First-principles data

In the lab, LaFeO3 (Pnma) shows a volume of 12.11 Å³/atom (diffraction).
Q: What does DFT (PBEsol) give for LaFeO3 [Imma, orthorhombic]?
A: The volume is 11.2 Å³/atom.

Q: What does PET-MAD-S 1.6 (machine-learned potential) give for RaPdO3 [P6_3mc, hexagonal]?
A: The volume is 15.3 Å³/atom.

Q: What does DFT (PBEsol) give for HfZr2SiO8 [I-42m] (at 10 GPa)?
A: The volume is 10.1 Å³/atom.

Q: What does SevenNet-0 (machine-learned potential) give for SrRh2B2N [I4/mmm, tetragonal]?
A: The volume is 13.0 Å³/atom.

Task: estimate the HSE06 hybrid DFT result for CdPtSn2O6 [Cmmm, orthorhombic].
Answer: volume 12.5 Å³/atom

Q: What does PET-OMat-S (machine-learned potential) give for ordered ZnSe0.25Te0.75 [R3m, rhombohedral]?
A: The volume is 28.1 Å³/atom.

Task: estimate the OFR2 result for LuSc3S4F4 [I4mm, tetragonal].
Answer: volume 13.9 Å³/atom

When unstrained HfB2 (P6/mmm) is measured, the volume is 9.90 Å³/atom (diffraction).
Q: What does PET-MAD-S 1.6 (machine-learned potential) give for AlB2-type HfB2 [P6/mmm] (+2.25% biaxial strain in the (10-10) plane)?
A: The volume is 10.2 Å³/atom.

Task: estimate the DFT (PBEsol) result for V4ZnC2S [P-6m2, hexagonal].
Answer: volume 11.3 Å³/atom

Measurements on CuInTe2 (I-42d) find a volume of 29.33 Å³/atom (diffraction).
Task: estimate the PBEsol+D3 result for CuInTe2 [I-42d, tetragonal].
Answer: volume 28.6 Å³/atom

Experimentally, unstrained ZrNi2Si2 (I4/mmm) has a volume of 13.61 Å³/atom (diffraction).
Q: What does DFT (PBEsol) give for ZrNi2Si2 [I4/mmm] (-1.2% biaxial strain in the (001) plane)?
A: The volume is 13.3 Å³/atom.

Task: estimate the DFT (PBEsol) result for LiScSe2 [P-3m1].
Answer: volume 19.8 Å³/atom